Computed values

- BaSr$_{2}$Al$_{2}$Ge$_{2}$ (Immm): DFT-r2SCAN bulk modulus K 43 GPa
- Ca$_{3}$SnTe$_{4}$ (R$\bar{3}$m): r²SCAN+rVV10 bulk modulus K 43 GPa
- beta-HfB$_{2}$O$_{5}$: DFT-r2SCAN bulk modulus K 240 GPa; vs lab value: bulk modulus 223 GPa (single crystal, synchrotron single-crystal X-ray diffraction in a diamond anvil cell)
- MgAg$_{2}$SiPo$_{4}$ (I$\bar{4}$): DFT-r2SCAN bulk modulus K 37 GPa